Crystal; Space group; Case; Method; Calculated electronic band gap [eV]; experiment
CsYMgSe3; Cmcm; -; HSE06; 3.37; -
Nb30Al6Sn18O; P-62m, hexagonal; NSP calculation; r²SCAN; 0.00; -
GdNiAl4; Cmcm, orthorhombic; -; r²SCAN; 0.00; -
rubidium orthovanadate (Rb3VO4); P2_1/m, monoclinic; -; HSE06; 5.46; -
lanthanum lutetium oxide (LaLuO3); R3c, rhombohedral; -; HSE06; 5.80; LaLuO3 (Pnma): optical gap 5.6 eV (at an unstated temperature, on a single crystal)
scandium niobate (ScNbO4); P-1, triclinic; -; r²SCAN; 3.66; ScNbO4 (P2/c): optical gap 4.8 eV (from a fit with excitons, not a Tauc plot, at room temperature, by diffuse reflectance, on a powder)
Cs2Ba2Mg3(CO3)6; R-3; -; HSE06+D3; 5.25; -
LiSiBO4; I-4; -; evGW0; 10.65; -
KVO2(TeO3); Pna2_1, orthorhombic; -; an optimally tuned hybrid with spin-orbit coupling; 4.33; -
Tl3AsS3; R3m, rhombohedral; -; HSE06; 1.50; -
scandium oxybromide (ScOBr); Pmmn, orthorhombic; -; HSE06+D3; 4.86; -
double perovskite Ca2LuNbO6; -; -; r²SCAN; 3.79; -
RbIn3Br4; P-1, triclinic; -; TASK; 2.85; -
cesium hydride (CsH); Pm-3m, cubic; -; HSE06; 3.65; CsH (Fm-3m): band gap 4.4 eV (at zero pressure)
CsScO2; P6_3/mmc, hexagonal; -; r2SCAN+rVV10; 2.91; -
ThTeF2; Pmmn, orthorhombic; -; HSE06; 2.11; -
LiScBi; P4/nmm, tetragonal; -; HSE06; 0.00; -
NaRa3SbO6; R-3c, rhombohedral; -; r²SCAN; 3.14; -
calcium thiosilicate (Ca2SiS4); Fd-3m, cubic; -; HSE06; 1.74; -
Sr3Sn4Se7; P1; -; r2SCAN+rVV10; 0.99; -
ZnNiF6; P2_1/c, monoclinic; -; HSE06; 3.64; -
Na2PdCl6; P21/c; -; HSE06+D3; 2.82; -
cristobalite-type BPO4; I-4; -; HSE06; 9.52; -
NaAs4O6Cl; R3m, rhombohedral; -; HSE06; 4.68; -